Simulation summary

* Ga4P3As (P-4m2), -1.6% biaxial strain in the (001) plane: LDA (remark: without LO-TO splitting) highest phonon wavenumber at q = 0 (without LO–TO splitting) 389 1/cm
* InPbS2 (P4/mmm): MACE-MPA-0 (machine-learned potential) formation energy from the elements -0.44 eV per atom
* h-BN (P6$_3$/mmc, hexagonal), [1$\bar{1}$00] axis strained uniaxially by +3.6%: GW (G0W0 from PBE) theoretical band-gap energy 4.88 eV; vs observed: unstrained BN (hexagonal, P63/mmc): band gap 6.4 eV (approximate)
* monoclinic Nb$_3$AsP$_2$ (Cm, monoclinic), ordered Cm structure with 42% unlike-atom pairs: PBEsol average volume per atom 16.1 A^3/atom
* filled skutterudite Ru$_4$LaP$_{12}$: PET-MAD-S 1.6 (machine-learned potential) average volume per atom 15.6 A^3/atom
* B20 MnSi (P213), -0.5% biaxial strain in the (001) plane: PBE magnetic moment 0.47 Bohr magnetons per atom; vs observed: unstrained MnSi (P213): saturation moment per atom 0.2 μB (below Curie temperature)
* orthorhombic Pd (Cmcm, orthorhombic): vdW-DF2 average volume per atom 17.9 A^3/atom; vs observed: Pd (Fm-3m): volume 14.71 Å³/atom (diffraction)
* CLYC (YLiCs$_2$Cl$_6$): PBEsol (remark: doubtful) harmonic average of the effective mass of holes over crystal directions 1.656 m_0
* HfTa5N6 (P-31m): PBE DOS within ~0.4 eV of E$_F$ 0.299 states/eV per atom
* monoclinic Ti$_2$GeSiO$_8$ (C2/m, monoclinic): rigid-ion Morse (force field) lowest zone-center optical phonon frequency (negative if imaginary) 167.1 1/cm
* orthorhombic LiC (Immm, orthorhombic), -1% biaxial strain parallel to (001): PBEsol+D3 theoretical E$_g$ (direct) 3.440 eV
* PbSi5N8 (R-3m), +1.5% biaxial strain in the (0001) plane: HSE06@PBE theoretical E$_g$ (direct) 2.240 eV
* Heusler FeCo2Ge (Fm-3m): PBEsol a-axis lattice constant 5.648 Å, crystallographic density D$_x$ 9.082 g/cm³, average nearest-neighbor distance 2.446 Å; vs observed: a = 5.743 Å (powder X-ray diffraction)
* trigonal GaInS$_2$ (P$\bar{3}$m1, trigonal): r²SCAN+D3(BJ) theoretical band-gap energy 1.42 eV
* RbLiTa2O6 (Fm-3m): r2SCAN theoretical E$_g$ (direct) 2.660 eV
* trigonal Pb$_3$S$_2$Se (P$\bar{3}$m1, trigonal), [11$\bar{2}$0] axis strained uniaxially by -0.75%: PBEsol average volume per atom 26.5 A^3/atom